Measurements on K2MnS2 (Ibam) find an ordered moment of 2.279 μB (orthorhombic K2MnS2 type, single crystal, for Mn, 4 K, single-crystal neutron diffraction). With PBEsol+U, we obtain for K2MnS2 (space group Ibam, #72) a maximum local spin moment of 4.492 Bohr magnetons. With DFT-PBEsol, we obtain for V7Ni (space group Im-3m, #229) (remark: without LO-TO splitting) a highest phonon wavenumber at q = 0 (without LO–TO splitting) of 303 1/cm.